Computed values

## ordered Cd$_{0.5}$Zn$_{0.5}$Se$_{0.5}$Te$_{0.5}$ (R3m)
PET-MAD-S 1.6 (machine-learned potential) results
remark: without LO-TO splitting
highest Γ-point phonon frequency: 203 1/cm

## Ba$_{2}$LaTaO$_{6}$ (Pmm2), at a pressure of 2 GPa
HSE06@PBE results
calculated lowest direct bandgap: 4.847 eV

## YLuTa$_{2}$O$_{8}$ (C2), +3% [010] uniaxial strain
r2SCAN results
d$_{max}$ from Ta to its first coordination shell: 1.947 Å
average lateral strain: -0.590 %

## Ga$_{5}$AlP$_{6}$ (C222)
PBEsol results
remark: doubtful
conduction-band effective mass: 0.32 m_e

## wurtzite indium monoantimonide, +0.8% [1$\bar{1}$00] uniaxial strain
PBE results
strain-induced change in total energy: 0.215 meV per atom
uniaxial stress σ (positive in tension): 0.404 GPa

## MnPtNi$_{6}$ (Pmm2)
MACE-MPA-0 (machine-learned potential) results
frequency of the lowest Γ-point optical mode (negative values denote imaginary frequencies): 105.0 1/cm

## Li$_{2}$Cr$_{3}$OsO$_{8}$ (R3m)
PBE+U results
maximum spin magnetic moment on a single atom: 2.960 μB

## AgBP2S6, sheet, -0.75% biaxial strain in its plane
PBE results
hole effective mass (harmonic mean over directions): 0.851 m_e
strain-induced change in total energy: 0.765 meV per atom
mean normal membrane stress (tension positive): -0.490 N/m

## NiVTe$_{4}$ (P2$_{1}$/m), +2.4% [010] uniaxial strain
PBEsol results
d$_{max}$ from Te to its first coordination shell: 2.717 Å
average lateral strain: -0.937 %

## NiAs-type TiAs (P63/mmc), +1.6% biaxial strain in the (0001) plane
PBE results
calculated energy band gap: 0.00 eV

## Sr$_{3}$GaPO$_{7}$ (P6$_{3}$mc)
MACE-MPA-0 (machine-learned potential) results
volume: 16.6 Å3/atom

## InAl$_{2}$P$_{3}$ (P3m1), +1.2% shear, axes [0001] and [1$\bar{1}$00]
PBE results
remark: doubtful
conduction-band effective mass: 0.36 m_e

## WRe (R$\bar{3}$m), at a pressure of 16 GPa
LDA results
DOS within ~0.2 eV of E$_{F}$: 0.817 states/eV per atom
enthalpy relative to the CsCl-type phase: 167.2 meV per atom

## CuPt-ordered GaP$_{0.5}$As$_{0.5}$ (R3m), in the unit cell of Al$_{2}$PAs
PBEsol results
⟨d$_{NN}$⟩: 2.390 Å
Ga-site bond length averaged over the 4 nearest neighbours: 2.414 Å

## ordered Cd$_{0.5}$Hg$_{0.5}$S (P3m1), +2% [11$\bar{2}$0] uniaxial strain
PBEsol results
volume: 25.3 Å3/atom

## shandite-type Ni3Sn2S2 (R-3m), at 15 GPa
LDA results
DOS within ~0.2 eV of E$_{F}$: 0.431 states/eV per atom

## WC-type NbN (P-6m2), -1% uniaxial strain along [0001]
PBE results
calculated energy band gap: 0.00 eV
experimental value: unstrained NbN (phase not stated): band gap 0 eV (a metal, no gap)

## Mg$_{3}$SeTe$_{2}$ (P3m1), (0001) plane strained biaxially by -0.5%
r2SCAN+D4 results
volume: 30.5 Å3/atom

## cubic lead zirconium oxide (Pm$\bar{3}$m), at a pressure of 8 GPa
PET-OMat-S (machine-learned potential) results
remark: without LO-TO splitting
highest Γ-point phonon frequency: 583 1/cm

## HfZrSe4 (P-4m2)
GLLB-SC results
hole effective mass (harmonic mean over directions): 0.353 m_e

## fcc nickel, at a pressure of 12 GPa
PBEsol results
DOS within ~0.2 eV of E$_{F}$: 1.544 states/eV per atom
mean carrier speed at the Fermi energy: 3.045 10⁵ m/s
DOS spin polarization near E$_{F}$: -78.99 %
maximum spin magnetic moment on a single atom: 0.651 μB
unscreened plasma energy averaged over polarisation directions: 7.590 eV
bulk resistivity × MFP, directional mean: 3.742 10⁻¹⁶ Ω m²
experimental value: Ni (Fm-3m): product of resistivity and mean free path 18.3 10⁻¹⁶ Ω m² (film, 295 K, by Fuchs' model, Fuchs-Sondheimer fit of resistivity against thickness); Ni (Fm-3m) at ambient pressure: ordered moment 0.62 μB (for Ni, neutron scattering), plasma energy 4.9 eV

## ordered Ga$_{0.75}$Al$_{0.25}$P$_{0.5}$As$_{0.5}$ (Pmm2), -1% [001] uniaxial strain
GFN1-xTB (tight binding) results
strain-induced change in total energy: 0.357 meV per atom
uniaxial stress σ (positive in tension): -0.531 GPa

## Al₅GaWO₁₂ (P1)
SevenNet-l3i5 (machine-learned potential) results
bulk modulus K: 197 GPa

## cadmium(II) sulfide (P6$_{3}$mc), (10$\bar{1}$0) plane strained biaxially by +0.5%
Stillinger-Weber (force field) results
volume: 25.0 Å3/atom
experimental value: unstrained CdS (F-43m): volume 24.81 Å³/atom (diffraction)